DFT results

| crystal | space group | system | theory | remark | result | lab value |
|---|---|---|---|---|---|---|
| monoclinic ordered Hf0.5Zr0.5Se2 | C2/m | +0.5% equibiaxial strain in (100) | r2SCAN+rVV10 | - | V/N 26 A^3/atom | - |
| monoclinic Cr2FeS2Se2 | C2/m | -0.8% equibiaxial strain in (001) | DFT-PBE | - | longest Se bond length in the first coordination shell 2.545 Å; (001) out-of-plane strain 0.523 % | - |
| Au3Cl2Br | I4/mmm | - | DFT-PBEsol | doubtful | mean nearest-neighbor separation 2.543 Å; c 15.53 Å | - |
| Pb3SnTi2O9 | Pmm2 | - | DFT-PBE | doubtful | orientationally averaged effective hole mass (harmonic average) 0.656 mₑ | - |
| orthorhombic Al3NiRu2 | Cmmm | -1.5% equibiaxial strain in (001) | DFT-PBEsol | doubtful: the average over energy may be far from the value at the Fermi level itself, and can even change the other way | average DOS within approximately ±0.2 eV of the Fermi level 0.242 states/eV per atom | - |
| hexagonal ordered W0.5Mo0.5S2 | P-6m2 | under uniaxial strain of +1% in the [1-100] direction | PBE+D3(BJ) | - | frequency of the lowest Γ-point optical mode (negative values denote imaginary frequencies) 32.12 1/cm; relative permittivity ε_r (electronic contribution, averaged over directions) 12.22; isotropically averaged refractive index n(λ → ∞) 3.496 | - |
| ZrTiO4 | C2/m | -1% biaxial strain in the (001) plane | rigid-ion Morse (force field) | - | V/N 13 A^3/atom | - |
| w-AlN | - | - | GW (G₀W₀@PBEsol) | - | calculated direct band gap 5.764 eV | band gap = 6.2 eV (wurtzite, 300 K, direct) |
| tetragonal ZrPbO3 | P4mm | - | MACE-MPA-0 (machine-learned potential) | - | V/N 15 A^3/atom | ZrPbO3 (Pbam): volume = 14.27 Å³/atom (100 K, diffraction) |
| ordered TiS1.5Se0.5 | - | ultrathin sheet, uniaxially strained by +2% along a shortest lattice vector, transverse dimensions unchanged | DFT (r2SCAN) | - | calculated direct band gap 0.936 eV | - |
| Na6AsPS4Se4 | P1 | +0.5% biaxial strain in the (001) plane | HSE06@PBE | - | calculated direct band gap 1.980 eV | - |
| YAg2 | P6/mmm | - | MACE-MPA-0 (machine-learned potential) | - | elastic tensor component C44 17.94 GPa; Voigt-Reuss-Hill Poisson ratio ν_VRH 0.360; polycrystalline longitudinal sound velocity 3.251 km/s; S-wave velocity of the polycrystalline material 1.522 km/s; θ_D from elastic constants 180.7 K | - |